r2SCAN+D3(BJ) run on HS [P41212] finished: bulk modulus = 11 GPa
AM05 run on Mn6InGaC2 [P4/mmm] finished: magnetic moment = 0.97 μB per atom
LAK run on MgZn2O3 [Cm] finished: hole mass (harmonic mean over directions) = 0.856 m_e
PET-OMat-S (machine-learned potential) run on AlGa2N3 [Imm2], ε_biax = +1.5% in the (001) plane (remark: without LO-TO splitting) finished: highest zone-center phonon = 669 cm⁻¹
PBE run on SnSi5C4Ge2 [P3m1], uniaxial strain ε = -1% along [1-100] finished: density of states within about 0.4 eV of the Fermi level = 0.172 states/eV per atom
PBEsol run on Cd4SnS6 [Cc] finished: formation energy = -0.52 eV per atom
SevenNet-0 (machine-learned potential) run on MgCdCu2O4 [P3m1] (remark: without LO-TO splitting) finished: highest zone-center phonon = 464 cm⁻¹
GW (G0W0 from LDA) run on rutile (titanium dioxide) finished: calculated band gap = 3.11 eV; vs experimental value: band gap 3.05 eV (rutile)
PBEsol run on Ga3Al3P5As [P3m1], +1% biaxial strain in the (0001) plane, other dimensions held finished: mean distance to the nearest neighbour = 2.385 Å, shortest distance from Al to its first shell of neighbours = 2.382 Å, longest distance from Al to its first shell of neighbours = 2.424 Å
PBE run on PbSi2C3 [Imm2], +1.6% uniaxial strain along [010] finished: lowest optical phonon at the zone centre (negative if imaginary) = 154.9 cm⁻¹
PET-OMat-S (machine-learned potential) run on ScGa2Al3N6 [Cm] finished: volume = 11.6 Å³ per atom
PBE+SOC run on SnSb2Te4, sheet, -1% biaxial strain in its plane finished: calculated smallest direct gap = 0.504 eV
r2SCAN run on TaCr5N6 [P-6m2], ε_biax = -3% in the (0001) plane finished: calculated band gap = 0.00 eV
MACE-MPA-0 (machine-learned potential) run on NiAs-type nickel bismuthide [P63/mmc], ε_biax = -0.8% in the (11-20) plane finished: energy relative to the unstrained cell = 1.117 meV/atom, mean in-plane stress, positive in tension = -1.136 GPa
PET-OMat-S (machine-learned potential) run on B2 RuTa (remark: without LO-TO splitting) finished: highest zone-center phonon = 141 cm⁻¹
PBE run on Al2V3Mo3 [Pmm2] finished: density = 6.956 g/cm³, mean distance to the nearest neighbour = 2.615 Å, lattice constant a = 3.198 Å, lattice constant b = 4.331 Å, lattice constant c = 8.526 Å, mean distance from the Al site to its 14 nearest neighbours = 2.859 Å
PBEsol run on La2CdTiO6 [Fm-3m] finished: density = 6.750 g/cm³, mean distance to the nearest neighbour = 2.116 Å, lattice constant a = 8.070 Å, mean distance from the Cd site to its 6 nearest neighbours = 2.132 Å
r2SCAN run on Ti3NbSi2Ge2 [Pmmm] finished: longest distance from Ti to its first shell of neighbours = 2.980 Å
PET-MAD-S 1.6 (machine-learned potential) run on ordered Ge0.25Si0.75 [Fmm2], ε_biax = +2% in the (100) plane finished: volume = 22.6 Å³ per atom
PBEsol run on Sc2InAl3N6 [Cm] finished: electron effective mass = 0.55 electron masses
PBEsol run on CdSnHg2Se4 [Pmmm], -4.5% biaxial strain in the (001) plane finished: lattice constant a = 3.881 Å, lattice constant b = 5.465 Å, lattice constant c = 8.507 Å, density = 8.727 g/cm³, mean distance to the nearest neighbour = 2.732 Å, shortest distance from Se to its first shell of neighbours = 2.732 Å
PBEsol run on ordered Ge0.5Si0.5O2 [Cmmm], ε_biax = -2% in the (001) plane finished: volume = 8.5 Å³ per atom
PET-OMAD-S (machine-learned potential) run on ordered Ge0.9Si0.1 [I-4m2] finished: shear modulus (Hill average) = 41.21 GPa, Young's modulus (Hill average) = 102.6 GPa, elastic constant C11 = 128.1 GPa, elastic constant C12 = 26.42 GPa, elastic constant C13 = 46.89 GPa, elastic constant C33 = 105.4 GPa
GW (G0W0 from LDA) run on 2H-lead iodide, ε_biax = -0.75% in the (0001) plane finished: calculated smallest direct gap = 3.120 eV; vs experimental value: unstrained PbI2 (P-3m1): band gap 2.3 eV
PBE+D3(BJ) run on 2H-tungsten diselenide [P63/mmc], +2% biaxial strain in (0001), no Poisson relaxation finished: energy relative to the unstrained cell = 10.90 meV/atom, mean in-plane stress, positive in tension = 4.411 GPa
LDA run on VMn3O8 [R-3m], +2.25% uniaxial strain along [11-20] finished: magnetic moment = 0.80 μB per atom
vdW-DF2 run on YScN2 [P4/mmm], uniaxial strain ε = -1% along [110] finished: calculated band gap = 0.21 eV
PBEsol run on Al2ZnSnO6 [P-6m2], fixed Sc2ZnSnO6 cell finished: mean distance to the nearest neighbour = 2.030 Å, mean distance from the Al site to its 3 nearest neighbours = 2.058 Å
HSE06@PBE run on SnGeSb4Te8, ultrathin sheet finished: calculated band gap = 0.43 eV
GFN1-xTB (tight binding) run on δ′-dititanium nitride [I41/amd], ε_biax = -3% in the (001) plane finished: volume = 12.0 Å³ per atom; vs experimental value: unstrained Ti2N (I41/amd): volume 12.58 Å³/atom (diffraction)
PBEsol run on Fe7Pt8Ni [Cmmm], ε_biax = -3% in the (001) plane finished: volume = 12.9 Å³ per atom
MACE-MPA-0 (machine-learned potential) run on Sr2CrReO6 [Fm-3m], -0.5% biaxial strain in the (001) plane finished: volume = 12.4 Å³ per atom